DFT results

Task: estimate the r²SCAN result for Ti₄Rh₇Ge₆ in Im3̄m, cubic.
Answer: formation energy from the elements -0.73 eV/atom

Q: What does r²SCAN give for the (230) face of Mg₂InSbN₄ in Pmn2₁, orthorhombic?
A: The surface energy γ is 1.43 J m-2.

Task: estimate the HSEsol result for antifluorite Rb2S in Fm-3m.
Answer: calculated energy band gap 2.93 eV

Task: estimate the r²SCAN+rVV10 result for BaCa₂MgSi₂O₈ in P3̄, trigonal.
Answer: formation energy from the elements -3.33 eV/atom

Q: What does G0W0 from r²SCAN give for MgZnS₂ in P4̄m2, tetragonal?
A: The N_v*K* (holes, G_0W_0) is 2.2, the minimum directional hole effective mass (G₀W₀) is 1.20 m0, the maximum directional hole effective mass (G₀W₀) is 1.34 m0, the assured p-type complexity factor calculated with G0W0 is 2.2 and the assured hole density-of-states effective mass (G0W0) is 2.12 m0.

Task: estimate the r²SCAN result for tetragonal TaNi₃.
Answer: formation energy from the elements -0.34 eV/atom

In experiments on V2C (Pbcn), the volume is 10.99 Å³/atom (diffraction).
Q: What does r²SCAN give for divanadium carbide in P3̄m1, trigonal?
A: The atomic volume is 10.8 A^3/atom.

Task: estimate the r²SCAN result for BaLaSn in I4/mmm, tetragonal.
Answer: density 5.41 g cm⁻³, E_hull (compound itself excluded from the hull) 30 meV atom⁻¹, E_coh per atom 3.80 eV/atom and N(E_F) 0.50 per eV per atom

Q: What does r²SCAN give for the (112) face of Fe₂Co₄GaSi in P4/mmm, tetragonal?
A: The surface energy γ is 2.37 J m-2.

Task: estimate the r²SCAN result for TaVB₄ in P6/mmm, hexagonal.
Answer: G-modulus 226 GPa and Young's modulus 533 GPa

Measurements on PbWO4 (I41/a) find a band gap of 4.7 eV (thermoluminescence and photocurrent).
Q: What does r²SCANh give for stolzite (lead tungstate)?
A: The calculated energy band gap is 4.39 eV.

Q: What does perturbation theory (r²SCAN) give for RuSi₂ in Cmce, orthorhombic?
A: The electronic contribution to the dielectric constant as entered in AMSET is 17.9.

Task: estimate the HSE06 result for K2HgSe2 in I4/mmm.
Answer: formation energy from the elements -0.97 eV/atom

Q: What does TASK give for CaCdSn₂As₄ in I4̄, tetragonal?
A: The calculated E_g,dir^TASK − E_g,fund^TASK is 0.00 eV.

Task: estimate the r²SCAN result for the (211) face of Y₂MnFeO₆ in P2₁/c, monoclinic.
Answer: surface energy γ 1.34 J m-2

Task: estimate the Boltzmann equation in r²SCAN, with O's mass set to 40 result for LaGdO₂ in R3̄m, rhombohedral (temperature: 300, grain: 50, mass of: O, mass: 40.0).
Answer: mean phonon Γ/ω at room temperature (r2SCAN BTE, atomic mass of one species altered) 0.68 %, relative coherence contribution to the lattice thermal conductivity at room temperature (BTE, r2SCAN, one element's mass changed) 0.53 %, four-phonon contribution to the total scattering rate of heat-carrying phonons at room temperature with one element's mass modified (BTE, r2SCAN) 5.6 % and mean free path Λ_50 at which the normalized cumulative κ_lat reaches 0.5 (r²SCAN BTE, one element's mass modified, T = 300 K) 41.7 nm